DFT results

Formula, Symmetry, experimental value, Functional, Volume [Å³/atom]
Ca4ScMg5, P4/mmm, -, DFT (r2SCAN), 29.5
RhNi₁₅Ge₄, "P4/mmm, no. 123", -, DFT (r2SCAN), 11.2
VInF₆, "R3̄, no. 148", -, r2SCAN+U, 13.6
TaTiB₄, "I4̄m2, no. 119", -, DFT (r2SCAN), 8.8
CoAgTlCl₄, "I4̄, no. 82", -, r2SCAN+U+rVV10, 28.7
C₁₆H₁₀AgClN₄O₆, "P1̄, no. 2", -, r2SCAN+rVV10, 10.9
NiZr₄P, "P4/mcc, no. 124", -, DFT (r2SCAN), 18.6
calcium manganese diphosphate, "P2₁/c, no. 14", CaMnP2O7 (P-1): volume = 11.81 Å³/atom (diffraction), r2SCAN+U, 12.2
BiCoLa₃, "Cmmm, no. 65", -, r2SCAN+rVV10, 29.1
Ca3InH2, Cmcm, -, DFT (r2SCAN), 22.8
Cu₂CaO₄, "I4₁/amd, no. 141", -, DFT (r2SCAN), 13.1
spinel Ti₂MgS₄, "Fd3̄m, no. 227", -, DFT (r2SCAN), 19.8
SnCu₂BaSeS₃, "P1, no. 1", -, r2SCAN+rVV10, 24.2
C₅H₉BrI₅N₅O, "P1̄, no. 2", "volume = 17.28 Å³/atom (293 K, diffraction)", r2SCAN+rVV10, 16.7
SnBiCsS₃, "P2₁/m, no. 11", -, r2SCAN+rVV10, 32.0
MnH10As4O16, P-1, -, r2SCAN+U+rVV10, 10.5
AlZn₃Ti₄, "Pmmm, no. 47", -, DFT (r2SCAN), 15.6
Hf4Fe2AsP, Pm, -, DFT (r2SCAN), 17.0
ThCr₂NaO₈, "I4̄m2, no. 119", -, r2SCAN+U, 13.8
C₁₅H₁₀BrClO₂S, "P1̄, no. 2", -, r2SCAN+rVV10, 11.4
RuCo₇, "Fm3̄m, no. 225", -, DFT (r2SCAN), 11.4
cadmium orthovanadate, "Cmce, no. 64", -, DFT (r2SCAN), 13.3
Ir₂NiMo, "Pmmn, no. 59", -, DFT (r2SCAN), 13.6
CaSHI, "P6₃mc, no. 186", -, r2SCAN+rVV10, 26.9